DFT results

ordered Mo1.5W1.5Si in R-3, 2/2 superlattice / DFT-PBEsol / density of states within about 0.4 eV of the Fermi energy 0.454 states/eV per atom / shear modulus (VRH average) 144.7 GPa / modulus of elasticity (Hill average) 370.7 GPa / ν_VRH 0.281 / vL (polycrystal) 6.090 km/s / aggregate shear-wave velocity VS 3.364 km/s
NpAlGa in P6/mmm, 1 + 1 superlattice / DFT-PBEsol / V/N 18.0 A^3/atom
NaTaO3 in R3c / DFT-HSE06 / formation energy from the elements -2.74 eV atom⁻¹; vs experiment: NaTaO3 (orthorhombic perovskite, Pnma): formation enthalpy = -1378 kJ/mol (powder, 298 K, oxide melt solution calorimetry with thermochemical cycle)
PtAuAl in Cmmm, 1/1 superlattice / DFT-HSE06 / compression modulus 169 GPa
USTe in P4/nmm / SevenNet-l3i5 (machine-learned potential) / V/N 25.6 A^3/atom
LaGaTeSe in Pm, 2/2 superlattice / DFT-r2SCAN / V/N 27.5 A^3/atom
BaLiAgGa in P21/m, 2 + 2 superlattice / SevenNet-l3i5 (machine-learned potential) / shear modulus (VRH average) 12.06 GPa / modulus of elasticity (Hill average) 32.45 GPa / ν_VRH 0.345 / vL (polycrystal) 3.199 km/s / aggregate shear-wave velocity VS 1.554 km/s / Debye temperature from elastic wave velocities 173.8 K
Ca2AgO3 in C2/m / SevenNet-l3i5 (machine-learned potential) / shear modulus (VRH average) 45.88 GPa / modulus of elasticity (Hill average) 116.3 GPa / ν_VRH 0.268 / vL (polycrystal) 5.578 km/s / aggregate shear-wave velocity VS 3.141 km/s / Debye temperature from elastic wave velocities 431.2 K
CrCoCuIn in P4/nmm, 1 + 1 superlattice / BEEF-vdW / magnetic moment per atom 1.02 μB per atom
CrMoP2 in P-3m1, 1/1 superlattice / DFT (LDA) / V/N 12.8 A^3/atom
NbWIr6 in P-3m1, 2/2 superlattice / DFT-r2SCAN / mass per unit volume 20.20 g/cm3 / mean NN distance 2.709 Å / cell parameter a 5.539 Å / lattice parameter c 8.848 Å / avg. distance from W to its 12 NNs 2.747 Å / avg. distance from Nb to its 12 NNs 2.761 Å
B2 NiGa / DFT-PBEsol / mass per unit volume 8.994 g/cm3 / mean NN distance 2.488 Å / cell parameter a 2.873 Å / avg. distance from Ni to its 8 NNs 2.488 Å; vs experiment: a = 2.879 Å (β, CsCl type)
Y4Ru2Zn2BC in P4/mmm, 1/1 superlattice / r²SCAN+SOC (remark: doubtful: it includes the strain energy of another functional's geometry) / formation energy from the elements -0.42 eV atom⁻¹
SrAgBi in P6_3mc / DFT-r2SCAN / V/N 30.2 A^3/atom; vs experiment: SrAgBi (P63/mmc): volume = 29.10 Å³/atom (diffraction)
CsPbP in R3m / DFT-PBEsol / formation energy from the elements -0.28 eV atom⁻¹
Cs2TeSeS4 in P1 / PET-OMAD-S (machine-learned potential) / shear modulus (VRH average) 6.33 GPa / modulus of elasticity (Hill average) 16.69 GPa / highest zone-center phonon frequency of the computed cell 454.2 cm⁻¹ / ν_VRH 0.318 / vL (polycrystal) 2.502 km/s / aggregate shear-wave velocity VS 1.292 km/s